First-principles data

* MgZnO2 in No. 156: PBE+U volume per atom 11.9 Å³/atom
* SnPbSSe, ultrathin sheet, in-plane ε_xx = ε_yy = +2.25%: PBE (remark: doubtful) E_vac − E_VBM 4.04 eV
* cubic SrTiO3, uniaxially strained by -2% along [110]: PW91 calculated band gap 1.71 eV; vs lab value: unstrained SrTiO3 (perovskite, Pm-3m): band gap = 3.3 eV
* rhombohedral Bi2Se3 in No. 166, under biaxial strain of +1.6% in the (0001) plane: GFN1-xTB (tight binding) lowest zone-center optical phonon frequency (negative if imaginary) 41.14 1/cm
* WS2, sheet, on the lattice of WSe2: r²SCAN average nearest-neighbor distance 2.443 angstrom, thickness t measured between outermost atomic centres 3.034 angstrom, mean bond length between the S site and its 3 nearest neighbours 2.443 angstrom
* Al4TeSSe2, sheet: MACE-MPA-0 (machine-learned potential) lowest zone-center optical phonon frequency (negative if imaginary) 57.20 1/cm
* TiTa2V5C4 in P3m1, -3% biaxial strain in the (0001) plane: PBE average DOS within approximately ±0.4 eV of the Fermi level 0.585 states/eV per atom, strain energy per atom 35.23 meV/atom, mean in-plane stress (negative in compression) -16.68 GPa
* Hf3Nb2WN6 in No. 65: PBEsol volume per atom 10.8 Å³/atom
* In4SbBi3 in No. 38, uniaxially strained by +1.6% along [010]: PBEsol volume per atom 28.9 Å³/atom
* MnFePtNi9 in P4mm, -1% biaxial strain in the (110) plane: SevenNet-0 (machine-learned potential) strain energy per atom 2.087 meV/atom, mean in-plane stress (negative in compression) -2.931 GPa
* Ti2NBr in No. 25: MS2 (remark: doubtful: it includes the strain energy of another functional's geometry) enthalpy of formation -0.90 eV/atom
* NiClI, ultrathin sheet: PBEsol (remark: doubtful) workfunction 5.90 eV
* TiNbN2 in P4/mmm: PBE (remark: doubtful) Fermi-surface average of v_F 7.620 10⁵ m/s
* Na2TaNbO6 in No. 146, uniaxially strained by +1.5% along [0001]: PBE (remark: doubtful) distance from sodium to the closest atom in its first coordination shell 2.457 angstrom
* GaBiO4 in No. 152, under biaxial strain of +1.5% in the (0001) plane: r²SCAN (remark: doubtful) m_h* (harmonic average over directions) 4.859 m₀
* Ta3VSe10 in No. 8, under biaxial strain of -1% in the (001) plane: PBEsol largest Se–ligand distance in the first coordination shell 2.564 angstrom, ε_zz (z normal to the (001) plane) 1.242 %
* LiNbO3-type LiTaO3, under biaxial strain of -0.5% in the (0001) plane: PBE0@PBE calculated band gap 6.29 eV; vs lab value: unstrained LiTaO3 (R3c): band gap = 4.7 eV
* WGeO4 in P4/mmm: PBE average DOS within approximately ±0.2 eV of the Fermi level 0.536 states/eV per atom
* NaGdO2 in No. 141: MACE-MPA-0 (machine-learned potential) volume per atom 14.6 Å³/atom; vs lab value: volume = 14.28 Å³/atom (diffraction)
* Mo2SSe3 in No. 164: HSE06@PBE calculated band gap 1.02 eV
* VTa2Si6 in Fmmm: optB86b-vdW enthalpy of formation -0.36 eV/atom
* Ca2BiBr in No. 187: PET-OMat-S (machine-learned potential) enthalpy of formation -1.23 eV/atom
* SiGe7 in No. 156, uniaxially strained by -1.5% along [0001]: Tersoff (force field) strain energy per atom 2.499 meV/atom, longitudinal stress in uniaxial tension (+) or compression (−) -2.400 GPa
* L12 Fe3Ga: PBE magnetic moment 1.77 μB/atom